Computed values

PBEsol, harmonic, on the crystal relaxed again in that run on tetragonal BiOBr [No. 129] (remark: without LO-TO splitting) finished: highest Γ-point phonon frequency = 461 1/cm
vdW-DF-cx run on Bi₂O₂Se [No. 139] finished: formation energy from the elements = -1.06 eV per atom [observed: formation enthalpy = -437.7 kJ/mol (298 K, temperature dependence of measured decomposition pressure)]
r²SCAN run on Fe2VSn [Fm-3m] finished: a-axis lattice constant = 6.038 angstrom [observed: a = 5.959 Å (diffraction)]
HSE06+D3 run on wulfenite (PbMoO4) [I41/a] (remark: D3 may have made this false) finished: total (electronic + ionic) dielectric constant = 26.4 [observed: static permittivity = 40.6 (tetragonal, along c)]
RPBE run on K [Im-3m] finished: C33 = 3.6 GPa, C44 = 2.4 GPa, C66 = 2.4 GPa [observed: C44 = 1.9 GPa (cubic, single crystal, 298 K, adiabatic)]
r²SCANh run on α-Gd finished: Gd spin moment = 7.61 Bohr magnetons [observed: ordered moment = 6.44 μB (single crystal, for Gd, local 4f moment by spin density integration, below saturation at unstated measurement temperature, excludes conduction electron polarization, polarized neutron diffraction)]
r²SCAN+U with independent particles and HSE06's gap, where absorption reaches 1 per μm run on BaMnO₃ [No. 186], on the r2SCAN+U structure finished: theoretical E_g^opt = 4.23 eV
revPBE run on VCo₃ [No. 194] finished: magnetic moment = 0.00 μB/atom
vdW-DF3-opt2 run on hexagonal La₂O₃ [No. 164] finished: shear modulus (isotropic average) = 44.0 GPa, Young's modulus of a randomly oriented polycrystal = 118 GPa, polycrystalline Poisson's ratio ν = 0.338, C11 = 210 GPa, C12 = 126 GPa, C13 = 84.5 GPa
PBE0 run on KY(TeO₃)₂ [No. 62], on the r2SCAN structure finished: theoretical minimum direct band gap = 4.97 eV
RPBE run on Cs₂AgF₄ [No. 64] finished: formation energy from the elements = -2.03 eV per atom
PBE0 run on trirutile CoSb₂O₆ finished: Co spin moment = 2.63 Bohr magnetons [observed: ordered moment = 3.3 μB (powder, for Co, neutron diffraction)]
RPBE run on alpha-Li₃N finished: a-axis lattice constant = 3.685 angstrom, c-axis lattice parameter = 3.909 angstrom [observed: a = 3.648, c = 3.875 Å (293 K, powder X-ray diffraction)]
r²SCAN0 run on ZnS₂ [No. 205] finished: theoretical electronic band gap = 3.48 eV [observed: band gap = 2.7 eV]
r²SCAN0 run on orthorhombic YAlO₃ finished: total (electronic + ionic) dielectric constant = 15.8 [observed: static permittivity = 16 (300 K, at 10 GHz)]
optB88-vdW run on inverse spinel NiFe₂O₄ [No. 74] finished: Ni spin moment = 1.36 Bohr magnetons, Fe spin moment = 3.50 Bohr magnetons [observed: NiFe2O4 (Fd-3m): ordered moment = 2.22 μB (for Ni, octahedral site, neutron diffraction); NiFe2O4 (inverse spinel, Fd-3m): ordered moment = 4.86 μB (for Fe, tetrahedral A site, neutron diffraction)]
revPBE+D3 run on Mg10Si3O14(OH)4 [Pnn2] finished: theoretical electronic band gap = 5.34 eV
r²SCAN with its own U and V run on IrSe2 [Pnma], on the r2SCAN structure finished: theoretical electronic band gap = 0.31 eV [observed: optical gap = 1.0 eV (298 K, approximate)]
PBEsol, harmonic, on the crystal relaxed again in that run on rutile MgF₂ [No. 136] (remark: without LO-TO splitting) finished: highest Γ-point phonon frequency = 500 1/cm [observed: highest zone-centre phonon = 515 cm⁻¹ (polarized Raman scattering at room temperature)]
r²SCANh run on cadmoselite (CdSe) finished: C33 = 83.7 GPa, C44 = 13.3 GPa, C66 = 14.6 GPa [observed: C33 = 84.51 GPa (single crystal, 300 K), C44 = 13.2 GPa, C66 = 14.3 GPa]
r²SCAN+D4 run on CsBi₃Se₅ [No. 62] finished: volume = 32.7 Å³/atom [observed: volume = 32.86 Å³/atom (293 K, diffraction)]
optB88-vdW run on GdRh₂Si₂ [No. 139] finished: volume = 16.7 Å³/atom
HSEsol run on SmScO3 [Pnma] finished: formation energy from the elements = -3.77 eV per atom
RPBE run on Cs₂CdGe₃S₈ [No. 19] (remark: it relaxed far from the starting structure) finished: theoretical electronic band gap = 2.37 eV [observed: band gap = 3.38 eV (orthorhombic)]